Q: What does Boltzmann equation in PET-MAD (on a structure that the potential relaxed and DFT didn't) give for trigonal PtGe2O6 (space group P-31m, #162) (temperature: 300, grain: 20)?
A: The phonon mean free path at 50% cumulative lattice thermal conductivity at room temperature (BTE, machine-learning potential) is 113.7 nm and the direction-averaged κL for 20 nm grains at room temperature from the phonon BTE with an MLIP is 10.6 W/(m K).

Task: estimate the r²SCAN+D4 result for monoclinic BiSbI4Cl2 (space group C2/m, #12).
Answer: minimum splitting between the top two valence bands near the VBM 0.39 eV, smallest principal effective mass of holes 0.50 m_0, largest principal effective mass of holes 6.55 m_0, separation ΔE between the top valence band and the next lower band at the hole band edge 0.69 eV and mean conduction-band effective mass parallel to the layers 0.24 m_0

Task: estimate the DFT (r2SCAN) result for Ba2HfSnO6 (space group P4/mmm).
Answer: effective mass of electrons 0.39 m_0

Task: estimate the Boltzmann equation in r²SCAN result for tetragonal Li3SrCuN2 (space group I41md, #109).
Answer: off-diagonal fraction κOD/κL at room temperature (BTE, r2SCAN) 9 %, Tr(κL)/3 at room temperature from DFT (r2SCAN) and the Boltzmann transport equation 7.31 W/(m K), maximum-to-minimum directional phonon thermal conductivity ratio at room temperature from the r²SCAN functional 3.7, κ_lat along the lowest-conductivity axis (T = 300 K, r²SCAN) 2.63 W/(m K) and mean relative phonon linewidth at room temperature (r2SCAN) 2.1 %

Task: estimate the hybrid DFT (HSE06) result for Hg4[B3O5(OH)]2·H2O (space group P1).
Answer: calculated smallest direct gap 4.82 eV

Q: What does hybrid DFT (HSE06) give for CsSbSe2 (space group P21/c)?
A: The calculated energy gap is 1.9 eV.

Q: What does DFT (PBEsol) give for orthorhombic NiZn (space group Pmma, #51)?
A: The calculated energy gap is 0.0 eV.

Q: What does r²SCAN+rVV10 give for RbK4Bi2 (space group R-3m)?
A: The cell volume per atom is 44 Å³/atom.

Q: What does DFT (r2SCAN) give for monoclinic GeSi2O6 (space group C2, #5)?
A: The electronic part of the relative permittivity (εel) is 2.54, the wavenumber of the lowest optical phonon at the Γ point is 128 cm^-1, the maximum phonon frequency ω_max at Γ (with NAC) is 1198 cm^-1 and the average frequency ω_avg of the polar lattice vibrations is 379 cm^-1.

Task: estimate the hybrid DFT (HSE06) result for tetragonal CsCdIBr2 (space group P4/mmm, #123).
Answer: calculated smallest direct gap 1.81 eV and calculated E_gap with SO coupling 1.11 eV

Q: What does DFT (r2SCAN) give for Heusler PrCu2In (remark: 4f moments left out)?
A: The net magnetization is 0.0 μB per atom.

Q: What does DFT (r2SCAN) give for orthorhombic TlCaCl3 (space group Pnma, #62)?
A: The ρ_calc is 3.99 g cm⁻³, the energy relative to competing phases is -11 meV/atom and the cohesive energy is 3.75 eV atom⁻¹.
In experiments on TlCaCl3 (phase not stated), the density is 3.77 g/cm³.

Task: estimate the HSE06 with spin-orbit coupling result for orthorhombic PbAl2O4 (space group Ama2, #40).
Answer: HSE06 lowest direct band gap minus fundamental band gap, both including spin–orbit coupling 0.08 eV and valley splitting energy at the top of the valence band with the HSE06 hybrid functional 1 meV

Task: estimate the DFT (r2SCAN) result for rhombohedral Zn2In(BO3)I2 (space group R3, #146).
Answer: cell volume per atom 25 Å³/atom

Q: What does crystal optics for second-harmonic generation (r²SCAN+rVV10's bands, shifted to HSE06's gap) give for rhombohedral Cs2Sn2O3 (space group R3m, #160) (wavelength: 1550)?
A: The Poynting-vector walk-off ρ (optimal PM direction, λ = 1550 nm) is 4.5 deg, the optical birefringence at 1550 nm is 0.143 and the shortest phase-matched second-harmonic wavelength is 398 nm.

Task: estimate the DFT (r2SCAN) result for Nowotny–Juza LiZnN.
Answer: E_f -0.4 eV atom⁻¹
In experiments on it, the formation enthalpy is -137 kJ/mol (powder, high-temperature oxide melt drop solution calorimetry).